Simulation summary

Q: What does PBEsol give for Na3AsS4 (space group Pmn21) (on the lattice of Ag3AsS4) (remark: without LO-TO splitting)?
A: The highest phonon wavenumber at q = 0 (without LO–TO splitting) is 432 1/cm.

Q: What does r2SCAN+D3(BJ) give for C3S2 (tricarbon disulfide) (space group Cmce) (remark: without LO-TO splitting)?
A: The highest phonon wavenumber at q = 0 (without LO–TO splitting) is 2197 1/cm.

Task: estimate the HSE06 result for KGaS2 (potassium gallium disulfide) (space group I4/mcm) (remark: without LO-TO splitting).
Answer: highest phonon wavenumber at q = 0 (without LO–TO splitting) 386 1/cm

Task: estimate the PBEsol result for Ba2AgAs (space group R-3m) (remark: without LO-TO splitting).
Answer: highest phonon wavenumber at q = 0 (without LO–TO splitting) 127 1/cm

Q: What does r2SCAN give for PbCdSe2 (space group P-4m2) (remark: without LO-TO splitting)?
A: The highest phonon wavenumber at q = 0 (without LO–TO splitting) is 175 1/cm.

Q: What does PBEsol give for the cadmium scandium indium oxide Cd2Sc3InO8 (space group R-3m) (-3.6% equibiaxial strain in (0001)) (remark: without LO-TO splitting)?
A: The highest phonon wavenumber at q = 0 (without LO–TO splitting) is 647 1/cm.

Q: What does r2SCAN give for ordered In0.4Ga0.6N (space group I-4m2) (remark: without LO-TO splitting)?
A: The highest phonon wavenumber at q = 0 (without LO–TO splitting) is 673 1/cm.

Task: estimate the HSE06 result for TiAl3-type Pd3In (space group I4/mmm) (+2% biaxial strain in the (110) plane, other dimensions held) (remark: without LO-TO splitting).
Answer: highest phonon wavenumber at q = 0 (without LO–TO splitting) 180 1/cm

Q: What does BEEF-vdW give for HgTe (space group F-43m) (-4.5% biaxial strain in the (001) plane) (remark: without LO-TO splitting)?
A: The highest phonon wavenumber at q = 0 (without LO–TO splitting) is 104 1/cm.
In experiments on HgTe (zinc blende, F-43m), the highest zone-centre phonon is 116 cm⁻¹ (film, 1.5 K, resonant Raman scattering).

Task: estimate the HSE06 result for NbMnPt2 (space group I4/mmm) (remark: not the ground state; without LO-TO splitting).
Answer: highest phonon wavenumber at q = 0 (without LO–TO splitting) 239 1/cm

Q: What does PET-MAD-S 1.6 (machine-learned potential) give for ordered In0.5Ga0.5P0.5Sb0.5 (space group R3m) (remark: without LO-TO splitting)?
A: The highest phonon wavenumber at q = 0 (without LO–TO splitting) is 344 1/cm.

Q: What does PBEsol give for EuLaPo2 (space group P4/mmm) ([001], [100] shear strain component = +2.25%) (remark: without LO-TO splitting)?
A: The highest phonon wavenumber at q = 0 (without LO–TO splitting) is 132 1/cm.

Q: What does r2SCAN give for BaOSeZn (space group P6_3mc) (fixed BaZnOS cell) (remark: without LO-TO splitting)?
A: The highest phonon wavenumber at q = 0 (without LO–TO splitting) is 619 1/cm.

Q: What does PBEsol give for intermetallic BaSrPtGa (space group R3m) (remark: without LO-TO splitting)?
A: The highest phonon wavenumber at q = 0 (without LO–TO splitting) is 184 1/cm.

Q: What does PET-MAD-S 1.6 (machine-learned potential) give for intermetallic BaPdCdGa (space group R3m) (remark: without LO-TO splitting)?
A: The highest phonon wavenumber at q = 0 (without LO–TO splitting) is 163 1/cm.

Q: What does PET-OMat-S (machine-learned potential) give for Cd4Hg3S6Se (space group R3m) (1 GPa) (remark: without LO-TO splitting)?
A: The highest phonon wavenumber at q = 0 (without LO–TO splitting) is 285 1/cm.